DFT results

crystal	symmetry	system	theory	result	experiment
tetragonal RbCl2	I4/mmm	-	DD-RSH-CAM	calculated smallest valence-to-conduction band gap at the same k-point 6.609 eV	-
trigonal CsRbCd2As2	P-3m1	-	HSE	calculated smallest valence-to-conduction band gap at the same k-point 0.455 eV	-
rhombohedral MgCd2Hg2Te5	R3m	-	HSE	calculated smallest valence-to-conduction band gap at the same k-point 0.853 eV	-
KNa3Se2	P-4m2	-	GGA-PBEsol	calculated smallest valence-to-conduction band gap at the same k-point 1.981 eV	-
rucklidgeite (PbBi2Te4)	-	-	sX-LDA	calculated smallest valence-to-conduction band gap at the same k-point 0.781 eV	-
monoclinic ordered Sr0.5Ca0.5I2	P2/m	(100)-plane biaxial strain: +2%, cell clamped out of plane	HSE06+D3	calculated smallest valence-to-conduction band gap at the same k-point 4.746 eV; strain energy 3.319 meV per atom; half-trace of the in-plane stress tensor (compression negative) 0.596 GPa	-
Mg4ZnS2Se3	Imm2	-1.5% biaxial strain in the (001) plane	HISS	calculated smallest valence-to-conduction band gap at the same k-point 4.077 eV	-
tetragonal K4IClBr2	I-4	(001) biaxial strain, ε = +0.75%	GGA-PBEsol	calculated smallest valence-to-conduction band gap at the same k-point 3.994 eV	-
LuAgO2	P63/mmc	-	HSE	calculated smallest valence-to-conduction band gap at the same k-point 3.985 eV	-
rhombohedral GaS	R-3m	-	evGW@r2SCAN	calculated smallest valence-to-conduction band gap at the same k-point 3.291 eV	GaS (3-layer polytype, R-3m): band gap 2.55 eV (film, room-temperature photoluminescence)
LaPdSb	F-43m	on the lattice of ErPdSb	HSE	calculated smallest valence-to-conduction band gap at the same k-point 1.460 eV	-
CsO3Cl	R3m	-	WC	calculated smallest valence-to-conduction band gap at the same k-point 4.725 eV	-